We ran HSE06 on hexagonal C$_{2}$GeSnV$_{4}$ in P-6m2 (remark: doubtful: the average over energy may be far from the value at the Fermi level itself, and can even change the other way) and found that its N(E) within ~0.2 eV of E$_{F}$ is 0.479 states/eV per atom.
When Nb2Co3 in I4/mmm is calculated with PET-OMat-S (machine-learned potential) (remark: without LO-TO splitting), the highest optical phonon frequency at Γ is 227 cm⁻¹.
We ran r²SCAN on rhombohedral Na$_{2}$O$_{6}$SeZr in R-3 ((0001)-plane biaxial strain: -2%) and found that its volume is 11 Å3/atom.
When rhombohedral Hf$_{6}$PtSn in R-3 is calculated with PBEsol, the N(E) within ~0.4 eV of E$_{F}$ is 0.939 states/eV per atom and the configurational energy (P-3 ordering taken as zero) is 31.07 meV per atom.
When orthorhombic AuIr$_{5}$ in Cmmm ((100)-plane biaxial strain: +2%) is calculated with CHGNet 0.3.0 (machine-learned potential), the volume is 15 Å3/atom.
We ran r2SCAN+D3(BJ) on cubic tetrafluorosilane in I-43m and found that its bulk modulus K is 10 GPa.
We ran HSE06 on cubic FeGaNiTi in F-43m (remark: not the ground state; doubtful) and found that its calculated VBM–CBM gap is 0.0 eV.
Experiment gives C20H8N2S4 (P21/c) at ambient pressure a volume of 11.75 Å³/atom (173 K, diffraction). We ran HSE06+D3 on C20H8N2S4 in P21/c (at 1 GPa) and found that its volume is 11 Å3/atom.